We ran BEEF-vdW on Ti$_{6}$Sn$_{2}$O(111) (Fm$\bar{3}$m, no. 225) (4.8 Å film) and found that its DOS near E$_{F}$ (about ±0.2 eV) is 1.415 states/eV per atom.
When Mn$_\text{Co}$ (site 3 of 3) in Co$_{5}$CuAl$_{6}$ (Cmmm, no. 65) (5% Mn) is calculated with BEEF-vdW (remark: doubtful), the cell spin magnetic moment is 3.73 Bohr magnetons.
Measurements on Ta2PdS6 (C2/m) find a band gap of 0.82 eV (nanostructure, 3 layers). We ran rVV10 on Ta$_{2}$PdS$_{6}$ (C2/m, no. 12) and found that its calculated VBM–CBM gap is 0.00 eV.
When Pb$_\text{Ag}$ (site 1 of 2) in CoAg (P3m1, no. 156) (1 in 18) is calculated with r²SCAN (remark: doubtful), the cell spin magnetic moment is 34.41 Bohr magnetons.
When wurtzite MnTe (P63mc) is calculated with PBEsol (remark: not the ground state; doubtful), the DOS near E$_{F}$ (about ±0.2 eV) is 0.562 states/eV per atom.
When Lu2TaNbO8 (P2) is calculated with MACE-MPA-0 (machine-learned potential), the V/N is 12.1 Å3/atom.
When a neutral N vacancy (next to 3 Hf and 3 Zr) in Hf2Zr2N3 (P-1) (28-atom cell) is calculated with PBEsol, the DOS near E$_{F}$ (about ±0.4 eV) is 0.412 states/eV per atom.
When neutral C$_\text{N}$ (site 3 of 3) in Hf$_{4}$ZrC$_{2}$N$_{3}$ (I4mm, no. 107) (50-atom cell, from the pure elements) is calculated with r²SCAN+SOC (remark: doubtful: it includes the strain energy of another functional's geometry), the formation enthalpy is 1.17 eV.
When CaAu$_{2}$Al (Pnma, no. 62) is calculated with HSE06 (remark: doubtful: it includes the strain energy of another functional's geometry), the formation energy from the elements is -0.69 eV per atom.
We ran SG4 on Y$_{2}$SSeH$_{2}$(11$\bar{2}$0) (P$\bar{3}$m1, no. 164) (3.8 Å film) and found that its VBM depth below vacuum is 5.53 eV.
When Bi on the Al site in double perovskite AlO₆Sr₂Ta (Fm3̄m) (1 in 4) is calculated with LDA (remark: doubtful: it includes the strain energy of another functional's geometry), the substitution energy E$_{sub}$ is 9.10 eV.
As measured, ZrO2 (phase not stated) has a band gap of 5.8 eV (gate oxide). When anatase-type ZrO$_{2}$ is calculated with r²SCAN, the calculated VBM–CBM gap is 4.48 eV.
We ran r²SCAN on PdAgO$_{2}$ (P2/m, no. 10) and found that its unit-cell edge length a is 6.205 Å, its b-axis lattice constant is 3.021 Å and its unit-cell parameter c is 6.340 Å.
We ran PBEsol on neutral He$_\text{i}$ in Pt$_{3}$Pd$_{13}$ (Amm2, no. 38) (32-atom cell, Pd-rich) and found that its formation enthalpy is 3.86 eV.
We ran PET-OMat-S+D3(BJ) (machine-learned potential) on a 2D sheet of HfSn$_{2}$S$_{4}$Se$_{2}$ (C2/m, no. 12) (2 layers) and found that its energy of cleavage is 0.36 J m-2.
When ZrTa$_{2}$NbN$_{4}$ (P4mm, no. 99) is calculated with HSE06, the calculated VBM–CBM gap is 0.00 eV.